Q: What does PBE give for NbHfO4 (space group P-4m2) ((001)-plane biaxial strain: +2%)?
A: The volume is 11 Å³/atom.

Task: estimate the PBE result for Pt7Si4 (space group P-6m2).
Answer: volume 16 Å³/atom

Q: What does PBEsol give for Sn4Cd4CuAu (space group C2)?
A: The volume is 23 Å³/atom.

Q: What does rigid-ion Morse (force field) give for calcium ferrite (space group Cmcm)?
A: The volume is 10 Å³/atom.

Task: estimate the PET-MAD-S 1.6 (machine-learned potential) result for SiIn (space group F-43m).
Answer: volume 28 Å³/atom

Q: What does rigid-ion Morse (force field) give for clinoenstatite-type magnesium metagermanate?
A: The volume is 12 Å³/atom.
Experimentally, it has a volume of 10.88 Å³/atom (293 K, diffraction).

Task: estimate the GFN1-xTB (tight binding) result for Zr3S4 (space group Cmmm) (+3% biaxial strain in the (100) plane).
Answer: volume 22 Å³/atom

Q: What does AM05 give for Sn8HgAu (space group C222)?
A: The volume is 26 Å³/atom.

Q: What does LDA give for ScGe2InTe5 (space group P3m1)?
A: The volume is 27 Å³/atom.

Q: What does PBE+D3 give for Al2NP (space group R3m)?
A: The volume is 15 Å³/atom.

Q: What does PET-MAD-S 1.6 (machine-learned potential) give for SnCs2ICl5 (space group I4mm) ((100)-plane biaxial strain: -1.5%)?
A: The volume is 34 Å³/atom.

Q: What does PBE give for manganese aluminum (space group Pm-3m)?
A: The volume is 13 Å³/atom.

Task: estimate the GFN1-xTB (tight binding) result for MoSSe (space group P-3m1) (remark: doubtful: it relaxed to a cell whose proportions differ from the given one's by over 8%).
Answer: volume 19 Å³/atom

Task: estimate the RPBE result for LaAlO3 (space group I4/mcm) (+1% uniaxial strain along [001]).
Answer: volume 11 Å³/atom
In the lab, unstrained LaAlO3 (Pm-3m) shows a volume of 11.11 Å³/atom (diffraction).

Q: What does PBE give for Fe3NaSi2 (space group Imma)?
A: The volume is 14 Å³/atom.

Q: What does r2SCAN give for ordered AlAs0.5Sb0.5 (space group P3m1) ((0001)-plane biaxial strain: -1%)?
A: The volume is 26 Å³/atom.